Simulation summary

AlTi3C in Pm-3m, no. 221, uniaxially strained by +0.75% along [110] by PBEsol (remark: without LO-TO splitting) => top zone-centre optical mode 711 cm⁻¹
K2RbBiF6 in R3, +1% biaxial strain in the (11-20) plane by PBEsol (remark: without LO-TO splitting) => top zone-centre optical mode 415 cm⁻¹
cinnabar-type cadmium(II) telluride in P3_121, no. 152, uniaxially strained by -0.5% along [1-100] by PET-MAD-S 1.6+D3(BJ) (machine-learned potential) (remark: without LO-TO splitting) => top zone-centre optical mode 166 cm⁻¹; vs observed: unstrained CdTe (F-43m): highest zone-centre phonon 141 cm⁻¹ (Raman scattering)
ZrSn3S7Te in P3m1, no. 156 by rVV10 (remark: without LO-TO splitting) => top zone-centre optical mode 324 cm⁻¹